Computed values

Crystal; Space group; Case; Functional; Theoretical smallest direct gap [eV]; experimental value
(11-20) wurtzite MgO surface; P63mc; thickness t = 9.9 Å; HSE06+D3(BJ); 4.644; bulk MgO (Fm-3m): band gap = 7.8 eV
SnPtS4; P2/m; 2D form, 1L nanosheet; rev-vdW-DF2; 1.764; -
SnGeS2Se2; P2/m; sheet, 3 layers; HSE03; 0.838; -
HfNF; P-1; -; HSE06@PBE; 4.286; -